Formula, Space group, Case, Method, Remark, Result, measured
WMo2S2Se4, "Cm, #8", "free-standing 2D crystal, 2L", PBE+D3(BJ), -, energy of cleavage 0.57 J m⁻², -
galena (PbS), -, -, r²SCAN, -, theoretical band gap 0.68 eV, "band gap = 0.41 eV (powder, diffuse reflectance)"
W4S7Te, "Cm, #8", -, WC, -, hole effective mass (harmonic mean over directions) 0.738 mₑ, -
m-ZrO2, -, -, rigid-ion Morse (force field), -, cell volume per atom 11.8 A^3/atom, "volume = 11.73 Å³/atom (298 K, diffraction)"
MgAg2, "Cmcm, #63", "(001) slab, 4.8 Å thick layer", PET-OMAD-S (machine-learned potential), -, surface energy σ 0.87 J m⁻², -
Al2PAs, "R3m, #160", "substitutional cadmium on the aluminum site (Cd_Al) (next to 4 As), sublattice concentration 1/16", HSEsol, doubtful, net spin magnetic moment per cell 0.000 μB; largest on-site spin moment 0.000 μB, -
Fe4CoNi2, "R-3m, #166", "(0001) slab, 17.2 Å thick layer", GGA-PBE, -, average DOS within approximately ±0.2 eV of the Fermi level 1.054 states/eV per atom; electron spin polarization in an energy window around E_F -64.12 %; largest on-site spin moment 3.002 μB, -
HfZrSe2Te2, "P2/m, #10", -, LDA (VWN), -, average DOS within approximately ±0.2 eV of the Fermi level 0.228 states/eV per atom, -
Fe2Co2PtNi, "Amm2, #38", -, MACE-MPA-0 (machine-learned potential), -, ΔE_f -0.06 eV atom⁻¹, -
TaMoN2, "P-3m1, #164", -, DFT-LDA, doubtful: it includes the strain energy of another functional's geometry, ΔE_f -1.32 eV atom⁻¹, -
Tl2WCl6, "Fm-3m, #225", "neutral tungsten on the thallium site (W_Tl), 36-atom host supercell, chemical potentials taken from the elemental phases", r²SCAN+SOC, -, formation enthalpy 9.39 eV, -
MgZnO2, P3m1, "Ag substituting for Zn, 1 in 9", DFT-LDA, doubtful: it includes the strain energy of another functional's geometry, substitution energy 4.10 eV, -
Sn3S2Se4, "C2/m, #12", -, r²SCAN, doubtful, hole effective mass (harmonic mean over directions) 0.475 mₑ, -
In2GaTe2Se, P3m1, -, GGA-PBEsol, -, lowest optical phonon frequency at Γ (imaginary shown as negative) 62.70 1/cm, -
HfSiO4, "I41/amd, #141", "neutral silicon vacancy defect (v_Si), 36-atom host supercell", r²SCAN+D3(BJ), -, net spin magnetic moment per cell 4 μB; largest on-site spin moment 0.813 μB, -
SnSiC2, R3m, -, PET-OMAD-S (machine-learned potential), -, G_H 107.3 GPa; Hill-averaged Young's modulus 264.1 GPa, -
SnSi4Ge5, I-4m2, "Al substituting for Si (site 1 of 2), 12.5% Al", GGA-PBEsol, -, unit cell dimension a 3.987 Å; c lattice constant 28.66 Å; average distance from the dopant site to its 4 nearest neighbors 2.458 Å; relative change in volume per atom 1.060 %, -
MgZn2S3, "P3m1, #156", "(11-20) slab, 3.9 Å thick layer", GGA-PBEsol, -, ionization energy 6.19 eV, -
AuBe5-type ZrNi5, F-43m, -, RPBE, -, largest on-site spin moment 0.290 μB, -
YNbO4, P2/c, "Ti substituting for Y, 1 in 4", GGA-PBE, -, theoretical largest energy gap near the Fermi level 2.930 eV; theoretical energy gap between occupied and unoccupied states 0.154 eV, undoped YNbO4 (C2/c): band gap = 4.1 eV
Cs2PtCl3I3, "R3m, #160", "(11-20) slab, 8.0 Å thick layer", GGA-PBE, -, ionization energy 6.00 eV, -
InGaAl3B3N8, "Pm, #6", -, GGA-PBEsol, -, effective mass of electrons 0.42 mₑ, -
SnGeSeTe, "Pm, #6", -, GW (G0W0@PBE), -, theoretical band gap 0.72 eV, -
MgZnSn2O6, "R3, #146", "neutral tin vacancy defect (v_Sn) (site 2 of 2), 40-atom host supercell, chemical potentials taken from the elemental phases", GGA-PBE, -, formation enthalpy 9.94 eV, -